Calculated properties

According to AM05, chalcopyrite CdSnAs2 (I-42d) has an elastic constant C33 of 72.5 GPa, an elastic constant C44 of 33.6 GPa and an elastic constant C66 of 33.2 GPa. According to SCAN, CuAu-type NbIr has an incompressibility of 292 GPa. When it is measured, the bulk modulus is 301 GPa (CuAu type). At the r2SCAN+D4 level, orthorhombic lithium thioindate shows an enthalpy of formation of -1.14 eV per atom. At the r2SCANh level, hcp thulium shows an incompressibility of 48 GPa. In the lab, it shows a bulk modulus of 44.5 GPa (hcp, 300 K, adiabatic). At the SCAN level, cubic dysprosium oxide shows a volume per atom of 14.7 Å³ per atom. Measurements on it find a volume of 15.01 Å³/atom (diffraction). At the RPBE level, perovskite potassium magnesium fluoride (Pm3̄m) shows a maximum Gamma-point phonon wavenumber with the LO-TO correction of 481 cm⁻¹. According to RPBE, ordered Ba₀.₉Sr₀.₁TiO₃ (P4) has an enthalpy of formation of -2.91 eV per atom. According to BLYP, the barium copper germanide Ba₄Cu₃Ge₂₀ (Pm3̄n) has a longitudinal acoustic velocity (v_L) of 3.62 km s⁻¹, a transverse sound velocity of 1.90 km s⁻¹ and a Debye temperature (Θ_D) of 216 K. In experiments on Ba4Cu3Ge20 (Pm-3n), the Debye temperature is 258 K (clathrate, single crystal, single-crystal X-ray diffraction). At the PBE0 level, Na₂SrGeS₄ (R3c) (on the r2SCAN structure) shows a calculated direct gap E_g^dir of 4.53 eV. Experimentally, it has a band gap of 3.8 eV (powder, optical absorption edge). According to PBE0, chromia (Cr₂O₃) (R3̄c) has an electronic contribution to the dielectric constant of 5.21. Measurements on Cr2O3 (R-3c) find an electronic permittivity of 6.5 (from n squared). According to MS2, defect chalcopyrite zinc thiogallate has an enthalpy of formation of -0.77 eV per atom. At the G0W0 from r2SCAN level, the silver palladium oxide Ag₂PdO₂ (Immm) (on the r2SCAN structure) shows a calculated direct gap E_g^dir of 1.74 eV.